Q: What does DFT-LDA give for P substituting for N ($\mathrm{P_{N}}$) (site 3 of 4) in ScInAl$_6$N$_8$ (C2/m) (x_P = 6.25%)?
A: The calculated largest energy gap near the Fermi level is 0.923 eV and the calculated E$_{LUMO}$ − E$_{HOMO}$ is 0.923 eV.

Q: What does r2SCAN+rVV10 give for Mg substituting for In ($\mathrm{Mg_{In}}$) (site 3 of 3) in InAlP$_2$ (Pm) (site fraction 1/6)?
A: The substitution energy E$_{sub}$ is 0.4 eV.

Q: What does HSE06 hybrid DFT give for PtCu$_2$(11$\bar{2}$0) (P$\bar{3}$m1) (film 8.0 angstroms in thickness)?
A: The D(E) averaged from about 0.2 eV below to about 0.2 eV above E$_F$ is 0.382 states/eV per atom.

Q: What does DFT (PBEsol) give for GaAl$_2$PAs$_2$(001) (Immm) (film 17.0 angstroms in thickness)?
A: The work function φ is 4.7 eV.

Task: estimate the DFT-LDA result for Cd$_4$ZnS$_5$ (R3m).
Answer: calculated smallest direct gap 1.090 eV

Task: estimate the r2SCAN meta-GGA result for FeSi-type PdGa(001) (film 9.8 angstroms in thickness).
Answer: D(E) averaged from about 0.2 eV below to about 0.2 eV above E$_F$ 0.288 states/eV per atom

Q: What does rev-vdW-DF2 give for a sheet of TiMnSe4 (C2/m) (2 layers)?
A: The work function φ is 5.4 eV.

Task: estimate the HSE06 hybrid DFT result for Pu3Ga (Pm-3m) (remark: not the ground state).
Answer: net magnetic moment μ 4.4 μB/atom

Task: estimate the BEEF-vdW result for Mn12Co12WGe11 (P-62m).
Answer: D(E) averaged from about 0.4 eV below to about 0.4 eV above E$_F$ 0.820 states/eV per atom, spin polarization ratio near the Fermi energy -13.78 % and highest spin magnetic moment among all atomic sites 2.654 μ_B

Q: What does r2SCAN meta-GGA give for the (110) surface of Ru2Rh2NiAl5 (P4mm) (4.2 Å film)?
A: The surface energy per unit area is 2.3 J m-2.

Task: estimate the TM result for Mg substituting for In ($\mathrm{Mg_{In}}$) in InSiTe$_3$ (P$\bar{3}$1m) (site fraction 1/6) (remark: doubtful: it includes the strain energy of another functional's geometry).
Answer: substitution energy E$_{sub}$ -0.6 eV

Task: estimate the HSE06 hybrid DFT result for a two-dimensional structure of W$_2$ReMoS$_6$Se$_2$ (remark: doubtful: it includes the strain energy of another functional's geometry).
Answer: alloy formation energy referenced to the corresponding WMoS$_3$Se and WReS$_3$Se sheets 3.728 meV atom⁻¹

Q: What does WC give for Sb substituting for Bi ($\mathrm{Sb_{Bi}}$) in K$_4$ZnBi$_2$ (C222$_1$) (site fraction 1/8)?
A: The calculated largest energy gap near the Fermi level is 0.458 eV and the calculated E$_{LUMO}$ − E$_{HOMO}$ is 0.458 eV.

Q: What does BLYP give for a two-dimensional structure of Mo$_3$S$_2$Se$_4$?
A: The calculated largest energy gap near the Fermi level is 1.498 eV and the calculated E$_{LUMO}$ − E$_{HOMO}$ is 1.498 eV.

Task: estimate the HISS result for Ni substituting for Cd in Ag2CdSiS4 (Pmn21) (1 in 4).
Answer: calculated largest energy gap near the Fermi level 2.469 eV, calculated E$_{LUMO}$ − E$_{HOMO}$ 2.469 eV, total magnetic moment per cell 2 μ_B and highest spin magnetic moment among all atomic sites 1.694 μ_B
Experimentally, undoped Ag2CdSiS4 (Pmn21) has a band gap of 2.56 eV (powder, diffuse reflectance).

Q: What does r2SCAN+SOC give for Cu substituting for Au ($\mathrm{Cu_{Au}}$) (site 1 of 2) in YAu$_3$ (Pmmn) (site fraction 1/24) (remark: doubtful: it includes the strain energy of another functional's geometry)?
A: The substitution energy E$_{sub}$ is 0.7 eV.